Calculated properties

When chalcopyrite ZnSnSb2 is calculated with HSE06, corrected for spin-orbit coupling, the ΔHf is -0.12 eV per atom.
We ran r²SCAN0 on CeNiC2 [No. 38] (remark: in its own antiferromagnetic order) and found that its net magnetic moment μ is 0.00 μ_B/atom.
When wurtzite ZnS [P63mc] (on the r2SCAN structure) is calculated with DFT-HSE06, the computed direct gap Eg^dir is 3.44 eV. Experimentally, it has a band gap of 3.91 eV (2H, 2 K, gap at Gamma).
When LaIr3 [No. 166] is calculated with DFT-PBE, the ΔHf is -0.53 eV per atom.
When CsGdCdSe3 [No. 63] is calculated with BLYP, the volume per atom is 36.0 Å³ per atom. Experiment gives it a volume of 31.48 Å³/atom (153 K, diffraction).
When NaBrO3 [No. 198] is calculated with AM05, the volume per atom is 15.6 Å³ per atom. Measurements on NaBrO3 (P213) find a volume of 15.09 Å³/atom (diffraction).
When RbTi2(PO4)3 [R-3c] is calculated with PBE0, the bulk elastic modulus is 133 GPa. When RbTi2(PO4)3 (R-3c) is measured, the bulk modulus is 104 GPa (R-3c, single crystal, high-pressure single-crystal XRD).
When LiBa4Ga5Se12 [No. 114] is calculated with DFT-HSE06, the volume per atom is 28.1 Å³ per atom. In experiments on it, the volume is 27.35 Å³/atom (93 K, diffraction).
When cyanospinel K2Hg(CN)4 is calculated with r²SCAN+D4, the lattice parameter a is 12.775 angstrom. As measured, it has a = 12.79 Å (H1_1 (spinel type), diffraction).
When CoPt3 [No. 221] is calculated with BLYP, the Co spin moment is 2.12 μB and the Pt spin moment is 0.11 μB. Experiment gives it an ordered moment of 1.64 μB (Cu3Au type, for Co, atomically ordered) and an ordered moment of 0.26 μB (L1_2 ordered, for Pt, bulk, chemically ordered, polarized neutron scattering).
We ran r²SCAN with independent particles and r²SCAN's gap, at 589 nm on sillenite Bi12GeO20 (r2SCAN-optimized structure) and found that its index of refraction (n) is 2.56 and its birefringence is 0.000. Measurements on it find a refractive index of 2.55.
We ran vdW-DF-cx on pyrite-type PtAs2 and found that its computed direct gap Eg^dir is 0.95 eV.
When rutile-type NiF2 is calculated with r²SCAN+D3, the vL is 6.11 km/s, the transverse sound velocity is 2.86 km/s and the Debye temperature is 418 K. In the lab, it shows a longitudinal speed of sound of 6.147 km/s (rutile, 300 K, isotropic Hill average from single-crystal elastic constants, ultrasonic pulse), a transverse speed of sound of 3.088 km/s (rutile, 300 K, isotropic Hill average from single-crystal elastic constants, ultrasonic pulse) and a Debye temperature of 461.9 K (rutile, 300 K, from elastic constants, from Hill average sound velocities at room temperature, ultrasonic pulse).
When powellite (CaMoO4) (r2SCAN-optimized structure) is calculated with DD-r²SCANH with spin-orbit coupling, the computed bandgap energy is 6.08 eV. Measurements on CaMoO4 (I41/a) find a band gap of 4.5 eV (tetragonal scheelite, single crystal, optical absorption).
When rhombohedral Ni3S2 (r2SCAN-optimized structure) is calculated with RPA, the ΔHf is -0.34 eV per atom. Experiment gives it a formation enthalpy of -48.5 kcal/mol (heazlewoodite).
When NbNi3 [No. 59] is calculated with HSEsol, the lattice parameter a is 4.182 angstrom, the lattice constant b is 4.983 angstrom and the lattice parameter c is 4.462 angstrom. As measured, it has a = 4.26, b = 5.116, c = 4.565 Å (diffraction, on the paper's own axes).
We ran DFT-r2SCAN on marcasite-type RuSb2 and found that its lattice parameter a is 5.982 angstrom, its lattice constant b is 6.716 angstrom and its lattice parameter c is 3.217 angstrom. In experiments on it, a = 5.951, b = 6.674, c = 3.179 Å (X-ray diffraction, on the paper's own axes).
When YbAs [No. 225] is calculated with HSEsol, the volume per atom is 23.5 Å³ per atom. Experiment gives it a volume of 23.12 Å³/atom (diffraction).
When rock-salt AgBr [Fm-3m] (on the r2SCAN+rVV10 structure) is calculated with DFT-r2SCAN (remark: of the electrons alone, at long wavelengths), the index of refraction (n) is 2.31 and the birefringence is 0.000. Experimentally, it has a refractive index of 2.31 (infrared window data).
When Rb3Nb2AsSe11 [Cc] is calculated with DFT-r2SCAN, the E_coh is 3.57 eV per atom.
We ran rev-vdW-DF2 on trigonal Mg3Bi2 and found that its volume per atom is 28.2 Å³ per atom.
When gray As [No. 166] is calculated with rev-vdW-DF2, the elastic stiffness coefficient c33 is 39.0 GPa, the elastic stiffness coefficient c44 is 39.0 GPa and the elastic stiffness coefficient c66 is 44.0 GPa. As measured, it has a C33 of 58.7 GPa (trigonal, single crystal, 298 K), a C44 of 22.5 GPa (trigonal, single crystal, 298 K) and a C66 of 50 GPa (single crystal, ultrasonic pulse echo).
We ran DFT-r2SCAN on B2 ScCu [No. 221] and found that its E_coh is 4.23 eV per atom.
When WCl4 [C2/m] is calculated with rVV10, the volume per atom is 23.2 Å³ per atom.